Simulation summary

DFT-PBEsol predicts that Ti5Zn2Al (space group I4/mmm) has a formation energy from the elements of -0.25 eV/atom.
SevenNet-l3i5 (machine-learned potential) gives ordered AlAs0.5Sb0.5 (space group R3m) a formation energy from the elements of -0.31 eV/atom.
SCAN+rVV10 predicts that Ta2Nb2Ir5 (space group Immm) (remark: doubtful: it includes the strain energy of another functional's geometry) has a formation energy from the elements of -0.65 eV/atom.
PET-OMat-S (machine-learned potential) gives fct iron platinum a formation energy from the elements of -0.24 eV/atom. Experiment gives it a formation enthalpy of -45.9 kJ/mol (give or take 0.02).
DFT-PBEsol predicts that FeAs3O7 (space group C2221) (remark: not the ground state) has a formation energy from the elements of -1.00 eV/atom.
RPA@PBEsol gives TiTaCo3Cu (space group R3m) (remark: doubtful: it includes the strain energy of another functional's geometry) a formation energy from the elements of -0.12 eV/atom.
DFT-PBEsol predicts that Li2BeSiTe4 (space group Ama2) has a formation energy from the elements of -0.33 eV/atom.
DFT (LDA) gives Ba3ZnO4 (space group Amm2) (remark: doubtful: it includes the strain energy of another functional's geometry) a formation energy from the elements of -2.29 eV/atom.
DFT-PBEsol predicts that AgCu2AsSe4 (space group I-42m) has a formation energy from the elements of -0.09 eV/atom.
rSCAN predicts that Pt2Si3 (space group P63/mmc) has a formation energy from the elements of -0.51 eV/atom.
GAM gives Ba5CuZn4 (space group P4/mmm) a formation energy from the elements of 0.04 eV/atom.
SCAN gives LiBi3O8 (space group C2/m) (remark: doubtful: it includes the strain energy of another functional's geometry) a formation energy from the elements of -0.78 eV/atom.